Simulation summary

r²SCAN run on PtNiO₂ (space group R3̄m) (remark: not the ground state) finished: cell volume per atom = 10.6 Å³/atom
r²SCAN run on Mg₄ZnGa (space group P4/mmm) finished: cell volume per atom = 19.6 Å³/atom
PBEsol run on Sn₄Cd₄S₄Te₃Se (space group Fmm2) finished: cell volume per atom = 24.9 Å³/atom
PET-OMAD-S (machine-learned potential) run on CsTlCu2Ti2Se6 (space group Pm) finished: cell volume per atom = 23.5 Å³/atom
LDA run on MoSi2-type OsAl₂ finished: cell volume per atom = 13.5 Å³/atom
EAM (force field) run on FePtPdNi (space group R3m) finished: cell volume per atom = 12.9 Å³/atom
PBEsol run on Fe₅Rh₃ (space group Im3̄m) finished: cell volume per atom = 12.7 Å³/atom
PBEsol run on Pt₅NiGeSi₂ (space group Amm2) finished: cell volume per atom = 14.3 Å³/atom
r²SCAN run on Mg2CdSe3 (space group Cc) finished: cell volume per atom = 27.0 Å³/atom
PBEsol run on KTl₂AgH₄ (space group Imm2) finished: cell volume per atom = 18.0 Å³/atom
LDA run on AlGaP₂Te₄Se₄ (space group P1) (remark: doubtful: it relaxed to a cell whose proportions differ from the given one's by over 8%) finished: cell volume per atom = 27.1 Å³/atom
r²SCAN run on Cs₂Mg₂Zn₆As₃P₃ (space group C2) finished: cell volume per atom = 23.2 Å³/atom
PBEsol run on Rh₂Cu₃Ni₃Pd₄ (space group I4/mmm) finished: cell volume per atom = 12.7 Å³/atom
r²SCAN run on Cs₂SrZn₂S₄ (space group C2/m) finished: cell volume per atom = 28.2 Å³/atom
PBEsol run on LiYS₂ (space group R3̄m) finished: cell volume per atom = 19.6 Å³/atom
PBEsol run on TiSnGe₂O₈ (space group Immm) finished: cell volume per atom = 10.4 Å³/atom
PET-OMat-S (machine-learned potential) run on Mg₂HgS₃ (space group Fdd2) finished: cell volume per atom = 24.3 Å³/atom
LDA run on Ga2Te5 (space group C2/m) finished: cell volume per atom = 29.3 Å³/atom
MACE-MPA-0 (machine-learned potential) run on BaCa2O3 (space group P-3m1) finished: cell volume per atom = 16.5 Å³/atom
PBEsol run on stishovite (SiO₂) (space group P4₂/mnm) finished: cell volume per atom = 7.9 Å³/atom; vs experiment: volume = 7.77 Å³/atom (diffraction)
PET-MAD-S 1.6+D3(BJ) (machine-learned potential) run on GaAl₂In₂BP₆ (space group Cm) finished: cell volume per atom = 20.1 Å³/atom
SevenNet-l3i5 (machine-learned potential) run on KAgCl₃ (space group C2/c) (remark: doubtful: it relaxed to a cell whose proportions differ from the given one's by over 8%) finished: cell volume per atom = 32.3 Å³/atom
r²SCAN run on Mn₂IrN (space group P6̄m2) finished: cell volume per atom = 10.0 Å³/atom
rVV10 run on MoWSe₆ (space group Amm2) finished: cell volume per atom = 25.6 Å³/atom